compound, symmetry, system, method, remark, result, measured
rhombohedral InGaSSe, R3m, "isolated sheet, 3-layer-thick film", PBE+D3(BJ), doubtful, electron affinity χ 5.35 eV, -
Ag5Zn8, I-43m, "Cd substituting for Zn (12-fold site), 1 in 16", LDA, "doubtful: the k-mesh, or the interpolation on it, may be too coarse", density of states within about 0.4 eV of the Fermi energy 0.196 states/eV per atom, -
Pd3RuPt2Si3, Amm2, -, PBE, -, density of states within about 0.4 eV of the Fermi energy 0.482 states/eV per atom, -
cubic In3GaP4, P-43m, -, LDA, -, theoretical energy gap 0.64 eV, "In0.75Ga0.25P (P63mc): band gap = 1.6 eV (nanostructure, 10 K, photoluminescence assigned to band-to-band emission)"
hcp rhodium, P6_3/mmc, -, PBE, -, density of states within about 0.2 eV of the Fermi energy 1.744 states/eV per atom, -
(100)-oriented orthorhombic InAl2P3 surface, Cmc2_1, 17.9 Å thick layer, PBE, -, ionization potential 5.62 eV, -
GeSi9, R3m, "neutral Si vacancy (site 8 of 9), 30-atom cell, Ge-rich", r2SCAN+rVV10, doubtful: it includes the strain energy of another functional's geometry, formation enthalpy 3.27 eV, -
tetragonal Fe2Si (diiron silicide), I4/mmm, "(001) face, 4.4 Å thick layer", PBEsol, -, density of states within about 0.2 eV of the Fermi energy 1.100 states/eV per atom; spin polarisation of the electronic states near the Fermi level -46.70 %; largest local spin magnetic moment μ_spin 2.023 μB, -
monoclinic BaSrIn2O5, Cc, "neutral V_In defect (6-fold site), calculated in a cell of 36 atoms", PBE, doubtful, M_tot per cell 1.016 μB, -
(0001)-oriented hexagonal Li2AgP surface, P6_3/mmc, 15.2 Å thick layer, PET-OMat-S (machine-learned potential), -, γ_surf 0.44 J/m^2, -
orthorhombic germanium monosulfide, Pnma, "isolated sheet, 4-layer-thick film", r2SCAN, -, electron affinity χ 3.58 eV, GeS (Pnma): electron affinity = 4.11 eV (photoemission ionisation energy minus band gap)
rock-salt TiN, Fm-3m, -, PBE, -, density of states within about 0.2 eV of the Fermi energy 0.407 states/eV per atom; average band velocity magnitude at EF 7.254 10⁵ m/s, -